PBEsol run on Pt3PdGe2Si2 (space group Pm, no. 6) finished: average volume per atom = 15.5 Å³ per atom
PBEsol run on In7P5As2 (space group Imm2, no. 44), ordering with Imm2 symmetry, 29% of pairs unlike finished: average volume per atom = 26.2 Å³ per atom
PBEsol run on Pb4SeSTe2 (space group P2/m) finished: average volume per atom = 30.1 Å³ per atom
PBEsol run on SiGe2P4 (space group P2_1/m, no. 11) finished: average volume per atom = 22.4 Å³ per atom
MACE-MPA-0 (machine-learned potential) run on CdTiSb2 (space group P3m1) (remark: doubtful: it relaxed to a cell whose proportions differ from the given one's by over 8%) finished: average volume per atom = 29.0 Å³ per atom
PBEsol run on In5Sc3N8 (space group P-42m) finished: average volume per atom = 15.0 Å³ per atom
r2SCAN run on C1b MnPtSb finished: average volume per atom = 20.0 Å³ per atom [experimental value: volume 19.86 Å³/atom (diffraction)]
rev-vdW-DF2 run on Ta-W-Mo compound Ta2W2Mo (space group Fmm2, no. 42) finished: average volume per atom = 16.6 Å³ per atom